Calculated properties

monoclinic In4S7Sc [C2/m, #12] by r2SCAN+rVV10, from the Fermi surface -> average plasma frequency ωp 1.94 eV
cubic ordered Mg0.25Hg0.75 [Pm-3m, #221] by r2SCAN, from the Fermi surface -> average plasma frequency ωp 8.08 eV
trigonal Ag3GaZn2 [P-3m1, #164] by r2SCAN, from the Fermi surface -> average plasma frequency ωp 8.10 eV
Sc4NbN5 [I4/m] by r2SCAN, from the Fermi surface -> average plasma frequency ωp 4.77 eV
Y4SbTe3 [Pm-3m] by r2SCAN+rVV10, from the Fermi surface -> average plasma frequency ωp 4.97 eV
rock-salt BiLu by r2SCAN+rVV10, from the Fermi surface -> average plasma frequency ωp 2.37 eV
HgBS [P-3m1] by r2SCAN+rVV10, from the Fermi surface -> average plasma frequency ωp 1.51 eV
Chevrel-phase Mo3S4 by r2SCAN+rVV10, from the Fermi surface -> average plasma frequency ωp 1.67 eV
orthorhombic Te3Y [Cmcm, #63] by r2SCAN+rVV10, from the Fermi surface -> average plasma frequency ωp 5.97 eV
cubic CHf4N3 [Pm-3m, #221] by r2SCAN, from the Fermi surface -> average plasma frequency ωp 7.53 eV
tetragonal Bi5Nd10O11 [I4/m, #87] by r2SCAN+rVV10, from the Fermi surface -> average plasma frequency ωp 1.74 eV
cubic N3OY4 [Pm-3m, #221] by r2SCAN, from the Fermi surface -> average plasma frequency ωp 4.43 eV
NaBa2SrTi2Ta2O12 [R-3m] by r2SCAN, from the Fermi surface -> average plasma frequency ωp 1.74 eV
In4O6F [P-43m] by r2SCAN+rVV10, from the Fermi surface -> average plasma frequency ωp 2.25 eV
cubic CuS [F-43m, #216] by r2SCAN, from the Fermi surface -> average plasma frequency ωp 5.91 eV; vs observed: CuS (P63/mmc): plasma energy = 4.5 eV (nanostructure, Drude fit)
rhombohedral ordered CuSe0.5S0.5 [R3m, #160] by r2SCAN+rVV10, from the Fermi surface -> average plasma frequency ωp 3.69 eV
Bi2In2Se5 [P-3m1] by r2SCAN+rVV10, from the Fermi surface -> average plasma frequency ωp 1.54 eV
Sr2ZrNbO6 [C2/m] by r2SCAN, from the Fermi surface -> average plasma frequency ωp 3.26 eV
orthorhombic O13P2W3 [Pnma, #62] by r2SCAN+rVV10, from the Fermi surface -> average plasma frequency ωp 2.19 eV
cubic CsNb2O6 [Fd-3m, #227] by r2SCAN, from the Fermi surface -> average plasma frequency ωp 1.31 eV
trigonal Pb3SbTe2 [P-3m1, #164] by r2SCAN+rVV10, from the Fermi surface -> average plasma frequency ωp 4.13 eV
hexagonal Ti4Zr5 [P6/mmm, #191] by r2SCAN, from the Fermi surface -> average plasma frequency ωp 2.59 eV
cubic Au3Sn [Pm-3m, #221] by r2SCAN, from the Fermi surface -> average plasma frequency ωp 7.28 eV
tetragonal CLi7N2 [P4/mmm, #123] by r2SCAN, from the Fermi surface -> average plasma frequency ωp 2.51 eV
orthorhombic AlB4Mg [Immm, #71] by r2SCAN, from the Fermi surface -> average plasma frequency ωp 6.97 eV
cubic F3Nb2O3 [I213, #199] by PBEsol, from the Fermi surface -> average plasma frequency ωp 2.89 eV
SnSb4As3 [R3m] by r2SCAN, from the Fermi surface -> average plasma frequency ωp 3.24 eV
MgZnIn2 [P4/mmm] by r2SCAN+rVV10, from the Fermi surface -> average plasma frequency ωp 10.02 eV
rhombohedral Ag4Sn [R-3m, #166] by r2SCAN+rVV10, from the Fermi surface -> average plasma frequency ωp 8.13 eV
hexagonal IrLi2Rh [P-6m2, #187] by r2SCAN+rVV10, from the Fermi surface -> average plasma frequency ωp 6.83 eV
monoclinic C5Nb2Ta4 [C2/m, #12] by r2SCAN, from the Fermi surface -> average plasma frequency ωp 3.82 eV
PaRuGe [P21/m] by r2SCAN, from the Fermi surface -> average plasma frequency ωp 2.23 eV